First-principles data

- rhombohedral bismuth ferrite in R3c: r2SCAN+rVV10 effective mass of electrons 4.06 m0
- CaSrSTe in R3m: RPA@r2SCAN formation energy from the elements -2.19 eV per atom
- bromoform (CHBr3) in P63: revM06 calculated min. direct gap 6.901 eV
- Ti2PSb in P63/mmc, +2% uniaxial strain along [11-20]: HSE12s calculated electronic band gap 0.00 eV
- KRb2Pb2Cl8 in P-1: r²SCAN formation energy from the elements -1.62 eV per atom
- ordered CdSn0.5Ge0.5S3 in R3, cell parameters taken from Zn2SnGeS6: r2SCAN+D3(BJ) calculated min. direct gap 1.075 eV
- Cs2ScI5 in P4/mmm, -1.5% uniaxial strain parallel to [001]: r²SCAN (remark: doubtful) hole eff. mass (directional harmonic avg.) 0.927 m0
- C6H8O4 in P1, at 2 GPa: r²SCAN hole eff. mass (directional harmonic avg.) 3.724 m0
- RbBe4P3 in R-3m: MACE-MPA-0 (machine-learned potential) (remark: without LO-TO splitting) highest optical phonon frequency at Γ 629 cm⁻¹
- Lu5Sb3S in P63/mcm: SCAN+rVV10 DOS within ~0.4 eV of EF 0.546 states/eV per atom
- As2SO2 in C2: r2SCAN+D3(BJ) hole eff. mass (directional harmonic avg.) 0.940 m0
- ordered In0.25Al0.75P0.75As0.25 in Pmm2: DFT-LDA formation energy from the elements -0.47 eV per atom
- In5AlP6 in Pm, +0.75% (010) biaxial strain: HSE mean atomic volume 25.0 Å³ per atom
- Co3NiSe4S4 in C2/m: DFT-LDA (remark: doubtful: it includes the strain energy of another functional's geometry) formation energy from the elements -0.46 eV per atom
- SiPd2 in I4/mmm: GGA-PBEsol mean atomic volume 13.8 Å³ per atom; vs measured: SiPd2 (P-62m): volume 13.94 Å³/atom (diffraction)
- LaCuPb in P6_3mc: GGA-PBEsol mean atomic volume 24.4 Å³ per atom
- alpha-AgSbS2 in C2/c, started as C2/c: GGA-PBEsol formation energy from the elements -0.21 eV per atom; vs measured: AgSbS2 (phase not stated): formation enthalpy -103 kJ/mol (298 K, EMF)
- C4H2N2Te4 in P2_1/c, at 4.5 GPa: rVV10 calculated electronic band gap 0.00 eV
- YFeC2 in P4/nmm: rVV10 formation energy from the elements -0.26 eV per atom
- LiTaF6 (lithium hexafluorotantalate) in P4_2/mcm: r²SCAN mean atomic volume 12.0 Å³ per atom
- PrBiSe3 in Cmcm, cell parameters taken from PrLuSe3: GGA-PBEsol average distance from each atom to its closest neighbor 2.823 Å, mean distance d_avg of the 6 nearest atoms from the Bi site 2.839 Å
- Ta3In2Te6 in R32: r²SCAN formation energy from the elements -0.33 eV per atom
- In5AlP5Sb in Pmm2, +2% uniaxial strain parallel to [100]: GGA-PBEsol energy difference ΔE with respect to the unstrained lattice 2.668 meV/atom, uniaxial stress (+ tensile, − compressive) 1.657 GPa
- Ag3CuBr8 in R-3m: r²SCAN DOS within ~0.4 eV of EF 0.875 states/eV per atom
- Pd3AgSn2Sb6 in R-3: BEEF-vdW DOS within ~0.4 eV of EF 0.546 states/eV per atom
- Mg3NbIr4 in I4_1/amd: PET-OMat-S (machine-learned potential) bulk elastic modulus 167 GPa
- Mg2SnSiN4 in I-42m, at 3 GPa: HSE mean atomic volume 11.8 Å³ per atom
- Ag2Al3 in P-3m1: rMS-RPBEl mean atomic volume 17.8 Å³ per atom
- CoPd2NiSi4 in Pm: PBEsol+DMFT calculated electronic band gap 0.00 eV
- TaNb2ReS8 in P-6m2: DFT-LDA DOS within ~0.4 eV of EF 0.639 states/eV per atom
- HfWS3Se in R3m: SCAN+rVV10 (remark: doubtful: it includes the strain energy of another functional's geometry) formation energy from the elements -1.10 eV per atom
- ordered Ga0.5Al0.5Se0.75S0.25 in P3m1, at 1 GPa: PET-OMAD-S+D3(BJ) (machine-learned potential) mean atomic volume 21.8 Å³ per atom